Calculated properties

Calculations on TiAl3 [I4/mmm] with HSE06 hybrid DFT yield a N(E) within ~0.4 eV of E_F of 0.284 states/eV per atom.

With HSE06 hybrid DFT, we obtain for the (11-20) surface of InZnVF6 [P312] (5.3 Å film) an EA of 2.52 eV.

With EAM (force field), we obtain for D024 ZrPd3 [P63/mmc] a volume of 17.1 Å3/atom. In the lab, ZrPd3 (P63/mmc) shows a volume of 15.74 Å³/atom (diffraction).

With r2SCAN+D3(BJ), we obtain for an atomically thin sheet of Na2PtI6 [R-3, no. 148] (layer count 1) a VBM depth below vacuum of 6.60 eV.

Calculations on the (001) surface of Cu4ZrS4 [I-42m] (16.0 Å film) with HSE06 hybrid DFT yield a surface energy γ of 0.19 J m⁻².

With SevenNet-0 (machine-learned potential), we obtain for La4Cu2O [I4/mmm] (remark: doubtful: it relaxed to a cell whose proportions differ from the given one's by over 8%) a polycrystalline shear modulus in the Voigt-Reuss-Hill approximation of 13.91 GPa, an E_VRH of 38.40 GPa, an elastic stiffness c11 of 92.27 GPa, an elastic stiffness c12 of 56.60 GPa, an elastic stiffness c13 of 34.20 GPa and an elastic stiffness c33 of 65.11 GPa.

Calculations on Ag replacing Pd in δ-Pd2Al3 (8.33% Ag substitution) with r2SCAN-L yield a N(E) within ~0.4 eV of E_F of 0.236 states/eV per atom.

With HSE06 hybrid DFT, we obtain for Eu replacing Sr (next to 2 Pd and 10 Sn) in Sr2PdSn3 [Fmmm, no. 69] (12.5% Eu substitution) a N(E) within ~0.4 eV of E_F of 0.374 states/eV per atom, a near-E_F spin polarization of -0.55 %, a total spin moment per cell of 7.108 Bohr magnetons and a maximum atom-resolved spin moment of 7.018 Bohr magnetons.

Calculations on the (010) surface of BaPt2AsSb [P21/m] (9.3 Å film) with r2SCAN+rVV10 yield an electron work function of 3.79 eV.

With HSE06 hybrid DFT, we obtain for a Sc4Ir3(0001) slab [R-3m, no. 166] (film 14.6 angstroms in thickness) a calculated E_gap of 0.00 eV.

Calculations on a neutral Cu-on-Pt antisite (site 2 of 4) in Pt9Cu2In [P4/mmm, no. 123] (24-atom supercell) with AM05 yield a N(E) within ~0.4 eV of E_F of 0.850 states/eV per atom.

With r2SCAN meta-GGA, we obtain for Bi replacing Rh in ZnRhF6 [R-3, no. 148] (1 of 4 replaced) a unit-cell parameter a of 5.031 Å, a lattice parameter c of 14.21 Å, a ⟨d_NN⟩ (dopant site, 6-fold coordination) of 2.228 Å and a volume change per atom of 6.229 %.

Calculations on HfZn3Ga3 [R-3m, no. 166] with HSE06 hybrid DFT yield an enthalpy of formation of -0.21 eV/atom.

With r2SCAN+D3(BJ), we obtain for H replacing N in pyrite-type palladium pernitride (1 of 32 replaced) a calculated HOMO-LUMO gap of 0.000 eV.

Calculations on Bi replacing Y in yttrium hexaboride (YB6) [Pm-3m, no. 221] (1 of 8 replaced) with HSE06 hybrid DFT yield a N(E) within ~0.4 eV of E_F of 0.161 states/eV per atom.

Calculations on MoAs2 [Cmc21] with PET-OMat-S (machine-learned potential) yield a volume of 17.3 Å3/atom. Experimentally, MoAs2 (C2) has a volume of 16.77 Å³/atom (diffraction).

With DFT-LDA, we obtain for the (100) surface of HgZnTe2 [Pmn21] (8.9 Å film) a VBM depth below vacuum of 5.28 eV.

Calculations on a neutral Sn vacancy (6-fold site) in Sn3P4 [R-3m] (28-atom cell, Sn-rich) with PET-OMAD-S (machine-learned potential) yield a defect formation energy of 2.16 eV.

With r2SCAN meta-GGA, we obtain for a neutral vacant Sb site (next to 3 Ga and 1 In) in In2Ga3PSb4 [Cm, no. 8] (30-atom supercell) (remark: doubtful: the moment doesn't fit the electron count, so bands are partly filled on this k-mesh) a calculated HOMO-LUMO gap of 0.000 eV.

With DFT (PBEsol), we obtain for BaAu2SnSb [I-4m2, no. 119] a N(E) within ~0.4 eV of E_F of 0.402 states/eV per atom.

Calculations on CoNi2Cu [P4/mmm, no. 123] with r2SCAN meta-GGA yield a N(E) within ~0.4 eV of E_F of 0.806 states/eV per atom, a near-E_F spin polarization of -63.79 % and a maximum atom-resolved spin moment of 2.006 Bohr magnetons.

With rev-vdW-DF2, we obtain for a neutral S-on-Te antisite in Hf3S2Se2Te2 [C2] (27-atom cell, from the pure elements) a defect formation energy of -1.36 eV.

With DFT (PBEsol), we obtain for an Au9Sn(100) slab [C2/m, no. 12] (film 14.0 angstroms in thickness) a surface energy γ of 1.11 J m⁻².

Calculations on the (110) surface of Pd5Ge [C2/m] (13.3 Å film) with SOGGA yield a N(E) within ~0.2 eV of E_F of 0.718 states/eV per atom.